Calculated properties

We ran PBE+D3(BJ) on brucite (MgH₂O₂) (under biaxial strain of +1% in the (0001) plane) and found that its G_VRH is 42.37 GPa, its Young's modulus E in the Hill approximation is 100.7 GPa, its second-order elastic constant C11 is 156.9 GPa, its second-order elastic constant C12 is 40.83 GPa and its second-order elastic constant C13 is 13.09 GPa. When unstrained MgH2O2 (P-3m1) is measured, the shear modulus is 35.8 GPa (Brillouin elastic constants). When unstrained MgH2O2 (brucite (CdI2-type, trigonal), P-3m1) is measured, the C12 is 44.4 GPa (single crystal, 300 K, Brillouin spectroscopy). When unstrained MgH2O2 (brucite, trigonal, P-3m1) is measured, the C11 is 156.7 GPa (single crystal, 300 K, Brillouin scattering) and the C13 is 12 GPa (single crystal, 300 K, Brillouin scattering).
When cubic BaF2 (space group Fm-3m) is calculated with PET-OMAD-S (machine-learned potential), the G_VRH is 22.16 GPa, the Young's modulus E in the Hill approximation is 59.56 GPa, the second-order elastic constant C11 is 91.61 GPa, the second-order elastic constant C12 is 49.42 GPa, the second-order elastic constant C44 is 22.91 GPa and the VRH Poisson's ratio is 0.344. As measured, it has a shear modulus of 25.5 GPa (298 K, ultrasonic pulse superposition), a Young's modulus of 65.8 GPa, a C11 of 91.1 GPa (single crystal, 300 K), a C12 of 40.02 GPa (fluorite, single crystal, 300 K, ultrasonic), a C44 of 25.3 GPa (293 K) and a Poisson's ratio of 0.31 (cubic, polycrystal, 293 K).
When AlNbC2 (space group P-6m2) is calculated with PET-OMAD-S (machine-learned potential), the G_VRH is 99.48 GPa, the Young's modulus E in the Hill approximation is 259.1 GPa, the second-order elastic constant C11 is 419.2 GPa, the second-order elastic constant C12 is 115.2 GPa, the second-order elastic constant C13 is 101.9 GPa and the second-order elastic constant C33 is 494.1 GPa.
When boron thiophosphate (BPS₄) (space group I4̄, no. 82) is calculated with PET-OMAD-S (machine-learned potential), the G_VRH is 31.23 GPa, the Young's modulus E in the Hill approximation is 75.40 GPa, the second-order elastic constant C11 is 90.12 GPa, the second-order elastic constant C12 is 7.53 GPa, the second-order elastic constant C13 is 30.07 GPa and the second-order elastic constant C33 is 70.76 GPa.